{"formula": "BeSb2Sn", "sg": "I-42d", "xc": "r²SCAN+rVV10", "formation energy [eV/atom]": -0.03}
{"formula": "O9Sb2Si3", "sg": "P63/m", "xc": "HSE06+D3", "magnetic moment [μB/atom]": 0.00}
{"formula": "IrLa4Se3", "sg": "R-3m", "xc": "r²SCAN+rVV10", "ratio of the second-greatest to the greatest of the three principal plasma energies": 1, "share of sunlight that a flat surface absorbs [%]": 58, "transmittance of daylight through a film 10 nm thick [%]": 64, "plasmonic quality −ε1/ε2 at 633 nm": 0.00, "reflectance at 633 nm [%]": 15, "contrast of the reflectance between polarisations at 633 nm [points]": 5}
{"formula": "Al2BiSb", "sg": "I-42d", "case": "temperature: 300, grain: 50", "xc": "r²SCAN+rVV10", "lattice thermal conductivity along c at 300 K by the Boltzmann equation in r2SCAN [W/(m K)]": 16.94}
{"formula": "CGe3V5", "sg": "P63/mcm", "case": "(10-10) surface", "xc": "DFT-r2SCAN", "surface energy [J/m2]": 1.99}
{"formula": "HgGa4As4S", "sg": "I-4", "xc": "DFT-HSE06", "theoretical least direct gap [eV]": 0.98}
{"formula": "Al2C2O2ScY", "sg": "Cm", "case": "spin-restricted", "xc": "DFT-r2SCAN", "volume [Å³/atom]": 12.4}
{"formula": "Bi2O5Te", "sg": "Aem2", "xc": "PBE0", "theoretical least direct gap [eV]": 4.28, "density [g/cm³]": 7.65, "energy above competing phases [meV/atom]": -48, "measured": "band gap 3.21 eV, density 7.78 g/cm³ (smirnite, specific gravity)"}